Calculated properties

PET-MAD-S 1.6+D3(BJ) (machine-learned potential) gives zinc-blende mercury telluride (+1.2% biaxial strain in the (001) plane) (remark: without LO-TO splitting) a maximum zone-center phonon frequency (no LO-TO splitting) of 105 cm-1. As measured, HgTe (zinc blende, F-43m) has a highest zone-centre phonon of 116 cm⁻¹ (film, 1.5 K, resonant Raman scattering). r2SCAN gives HfIr [Cmmm] a lattice parameter a of 6.423 angstrom, a b-axis length of 7.060 angstrom, a c-axis length of 3.058 angstrom, a density of 17.76 g/cm³, a ⟨dNN⟩ of 2.767 angstrom and an average distance between Hf and its 14 nearest neighbours of 3.025 angstrom. LDA predicts that TaFeCoPb [F-43m] has a volume of 14.2 Å³/atom. HSE06 gives tetragonal Rh2PtIn [I4/mmm, No. 139] a DOS near EF (about ±0.2 eV) of 0.962 states/eV per atom and an average vF of 2.963 10⁵ m/s. HSE06 gives tetragonal HfTiAl2 [P4/mmm, No. 123] (+3% shear strain between [001] and [110]) a DOS near EF (about ±0.2 eV) of 0.560 states/eV per atom, an average vF of 5.300 10⁵ m/s, a strain energy of 5.514 meV atom⁻¹ and a shear component of the stress tensor of 3.400 GPa. r2SCAN gives tetragonal PbB2Se4 [I422, No. 97] a volume of 22.4 Å³/atom. PBEsol gives monoclinic Ti2VGeSi5 [C2, No. 5] a ΔEf of -0.59 eV/atom. WC gives tetragonal Sr2SbH [P4/nmm, No. 129] (on the lattice of Ca2SbH) a calculated minimum direct energy gap of 0.772 eV. PET-OMat-S+D3(BJ) (machine-learned potential) predicts that BaAlSnH [P3m1] has a ΔEf of -0.53 eV/atom. r2SCAN gives orthorhombic GaAlB2N4 [Amm2, No. 38] a hole effective mass mh* harmonically averaged over directions of 0.615 mₑ. PET-OMAD-S (machine-learned potential) predicts that Sc3AgAl3Ge2 [P-62m] has a B0 of 92 GPa. PET-OMat-S (machine-learned potential) gives rhombohedral Co2Ag3 [R-3m, No. 166] a G_Hill of 35.99 GPa, an E_Hill of 97.65 GPa, an elastic stiffness constant C11 of 189.2 GPa, an elastic stiffness constant C12 of 100.3 GPa, an elastic stiffness constant C13 of 68.38 GPa and an elastic stiffness constant C33 of 175.1 GPa. DD-RSH-CAM gives alpha-quartz germanium dioxide [P3_121, No. 152] (+1.5% biaxial strain in the (0001) plane) a calculated minimum direct energy gap of 8.047 eV. When unstrained GeO2 (hexagonal, quartz type, P3121) is measured, the band gap is 6.6 eV. HSE06 gives tetragonal LaIrGe2Sn [I4mm, No. 107] a calculated electronic band gap of 0.00 eV. PBEsol gives hexagonal Sc5C3N [P6_3mc, No. 186] (+4.5% shear strain between [0001] and [1-100]) a strain energy of 2.683 meV atom⁻¹ and a shear component of the stress tensor of 1.591 GPa. PET-OMAD-S (machine-learned potential) predicts that trigonal GaAl2PSb2 [P3m1, No. 156] (remark: without LO-TO splitting) has a maximum zone-center phonon frequency (no LO-TO splitting) of 410 cm-1.